[BEEF-vdW] CsKAgSb in P2_1/m, under biaxial strain of -2.4% in the (001) plane: V/N = 39.9 Å³ per atom
[DFT (PBEsol)] strontium titanium trioxide (SrTiO3) in R-3, under biaxial strain of +3% in the (10-10) plane (remark: without LO-TO splitting): maximum zone-center phonon frequency (no LO-TO splitting) = 674 cm⁻¹; vs experiment: unstrained SrTiO3 (cubic perovskite, Pm-3m): highest zone-centre phonon = 546 cm⁻¹ (earlier experimental reports)
[HSE06 hybrid DFT] KHg2InSe4 in I222, shear strain of +3% between the [100] and [010] directions: calculated energy gap = 2.22 eV
[AM05] Li3H3I2ClBr3 in Cm, under biaxial strain of -0.5% in the (001) plane: V/N = 26.4 Å³ per atom